DFT results

TlYI4 [P21/c]; r2SCAN; volume: 45.5 Å³/atom
AuLuO2 [R-3m]; r²SCANh; calculated band gap: 3.52 eV
otavite (CdCO3) [R-3c]; r²SCANh; formation energy: -1.52 eV/atom; vs experimental value: formation enthalpy = -747 kJ/mol (G0_1, 298 K)
ordered ZrGa0.5Al1.5 [P63/mmc]; r2SCAN; density: 5.30 g/cm³; cohesive energy: 4.77 eV/atom; states at Fermi level: 0.263 per eV per atom
Fe5NiLi3F18 [P321]; r²SCAN+U; largest atomic moment: 4.07 μB; magnetisation: 0.81 T; lead of parallel spins over the best other order: -15.9 meV per magnetic atom
Mn3K3Br4Cl8 [P-1]; PBE; density: 2.68 g/cm³; energy above competing phases: 13 meV/atom; cohesive energy: 2.99 eV/atom
KSr3SnCl3 [Pm-3m]; HSEsol; calculated least direct gap: 0.57 eV; calculated band gap with spin-orbit coupling: 0.46 eV; density: 3.40 g/cm³; energy above competing phases: 60 meV/atom
LiHS [C2]; r2SCAN; volume: 15.9 Å³/atom; vs experimental value: LiHS (Ama2): volume = 15.90 Å³/atom (diffraction)
NbKF6 [F-43m]; PBE0; formation energy: -3.25 eV/atom
CsClO4 [P21/m]; r2SCAN; volume: 19.4 Å³/atom; vs experimental value: CsClO4 (F-43m): volume = 21.01 Å³/atom (diffraction)
Fe3AlO6 [P-31c]; r²SCAN+U; volume: 9.9 Å³/atom
CuRb3O3 [Cmcm]; r2SCAN; density: 4.07 g/cm³; energy above competing phases: 24 meV/atom; cohesive energy: 3.22 eV/atom
HfCa2GeO6 [P21/c]; PBE; formation energy: -2.78 eV/atom
ZnMn4S8 [F-43m]; PBEsol; calculated band gap: 0.11 eV
TaCsS3 [Cmc21]; GW (G0W0 from r²SCAN); calculated band gap: 1.56 eV
TlMn3O6 [Cm]; r²SCAN+U; formation energy: -1.74 eV/atom